DFT results

ordered Cd0.75Zn0.25S0.75Te0.25 (11-20) surface [P3m1, no. 156], slab thickness = 4.1 Å
functional: DFT-PBEsol
ionization potential (IP): 6.0 eV

MoCu (110) surface [P4/mmm, no. 123], slab thickness = 9.0 Å
functional: DFT (LDA)
WF: 4.8 eV

ordered AgAl0.25Ga0.75Se2 [P1, no. 1]
functional: DFT-r2SCAN
calculated band gap: 1.2 eV

Pd3Cu [P63/mmc], (0001) surface, 11.1 Å film
functional: MEAM (force field)
surface energy: 1.3 J m-2

TiNi2Al5 [I4/mmm, no. 139]
functional: DFT-r2SCAN
unit cell dimension a: 3.916 Å
cell length c: 14.26 Å
calculated density: 4.559 g/cm3
average nearest-neighbor distance ⟨dNN⟩: 2.496 Å
smallest interatomic separation: 2.405 Å

Sc3TaPt12 [P4/mmm, no. 123], neutral interstitial O (O_i), 32-site supercell
functional: r2SCAN-L
mean density of states in a window of roughly ±0.4 eV centred on EF: 0.500 states/eV per atom

ZnCdSn2As4 [P1]
functional: DFT-PBEsol
formation energy: -0.1 eV/atom

ordered Zr0.5Ti1.5N (010) surface [Amm2, no. 38], slab thickness = 3.5 Å
functional: DFT (LDA)
WF: 3.9 eV

K4Mg4As2BiSb [I4mm, no. 107]
functional: PET-OMat-S (machine-learned potential)
cell volume per atom: 31 Å3/atom

FeGa [R-3m]
functional: DFT-PBEsol
unit cell dimension a: 12.24 Å
cell length c: 7.569 Å
lab value: a = 12.437, c = 7.764 Å (diffraction)

rhombohedral LaAlO3
functional: DFT-r2SCAN
cell volume per atom: 11 Å3/atom
lab value: volume 10.85 Å³/atom (diffraction)

Ta2Ir2AlSb [I-42d], (110) surface, 6.4 Å film
functional: r2SCAN+D3(BJ)-ATM
WF: 4.4 eV

PbPdF4 [I4/mcm, no. 140], neutral interstitial Pd (Pd_i), 24-site supercell
functional: DFT-HSE06
calculated largest gap near EF: 1.845 eV
calculated E_gap (HOMO-LUMO): 1.845 eV

Pd5In2Ge (100) surface [Pbam, no. 55], slab thickness = 11.2 Å
functional: DFT-HSE06
WF: 4.4 eV

β-InSe [P63/mmc, no. 194], Ta atom occupying a Se lattice site (TaSe), on 1 of 16 sublattice sites
functional: rVV10
energy of substitution: 4.3 eV

UAsS [P4/nmm], (100) surface, 5.7 Å film
functional: DFT-PBEsol
surface energy: 1.4 J m-2

Pt3Sn2 [Cmcm, no. 63], neutral Pt vacancy (VPt) (9-fold site), 30-site supercell
functional: DFT-PBEsol
mean density of states in a window of roughly ±0.4 eV centred on EF: 0.381 states/eV per atom

K2Pt [Fm-3m, no. 225]
functional: DFT-PBEsol
cell volume per atom: 35 Å3/atom

Cs2HgF6 (110) surface [Fm-3m, no. 225], slab thickness = 6.4 Å
functional: mBEEF
remark: doubtful: it includes the strain energy of another functional's geometry
surface energy: 0.2 J m-2

Ca5Ag [C2/m], neutral Ag vacancy, 36-atom cell, Ca-rich
functional: DFT-PBEsol
E_f: 0.4 eV

InBi4Se7 [P-3m1, no. 164], neutral Bi vacancy (VBi) (site 2 of 2), 36-atom supercell, referenced to the pure elements
functional: PET-OMat-S (machine-learned potential)
remark: doubtful: it includes the strain energy of another functional's geometry
E_f: 2.8 eV

Rh2Au3Zn4 (10-10) surface [P-3m1, no. 164], slab thickness = 7.4 Å
functional: DFT-HSE06
remark: doubtful
mean density of states in a window of roughly ±0.2 eV centred on EF: 0.274 states/eV per atom

ordered W0.5Mo0.5STe [R3m, no. 160], N atom occupying a S lattice site (NS) (next to 3 Mo), on 1 of 8 sublattice sites
functional: mBEEF
remark: doubtful: the moment doesn't fit the electron count, so bands are partly filled on this k-mesh
total spin moment per cell: 0.778 μB
maximum spin magnetic moment on a single atom: 0.206 μB

BaIn2Ga2 [I4/mmm], (100) surface, 9.5 Å film
functional: MS-B86bl
WF: 3.5 eV

ordered Hg0.75Zn0.25Se [I-42m, no. 121]
functional: AM05
formation energy: -0.4 eV/atom

Ti3Nb2CN4 [I4mm, no. 107], neutral N vacancy (VN) (site 2 of 4), 50-site supercell
functional: DFT-HSE06
mean density of states in a window of roughly ±0.4 eV centred on EF: 0.305 states/eV per atom

SbBO3, Ti substituting for Sb in a sheet, 1 in 6
functional: DFT (LDA)
remark: doubtful
electron affinity: 3.2 eV

Cs2CaF4 (001) surface [I4/mmm, no. 139], slab thickness = 14.7 Å
functional: DFT-HSE06
calculated band gap: 6.9 eV

barite-type KBF4 (010) surface, slab thickness = 8.2 Å
functional: DFT (LDA)
ionization potential (IP): 8.9 eV

ScPt2Zn [I-4m2, no. 119], neutral Sc-on-Pt antisite defect (ScPt) (site 2 of 2), 36-site supercell
functional: DFT-r2SCAN
mean density of states in a window of roughly ±0.4 eV centred on EF: 0.336 states/eV per atom

V4CrMn (110) surface [P4/mmm, no. 123], slab thickness = 6.1 Å
functional: DFT-r2SCAN
mean density of states in a window of roughly ±0.2 eV centred on EF: 1.329 states/eV per atom

V4AgS8 (001) surface [I-4m2, no. 119], slab thickness = 9.6 Å
functional: DFT-r2SCAN
magnetic moment: 0.4 Bohr magnetons per atom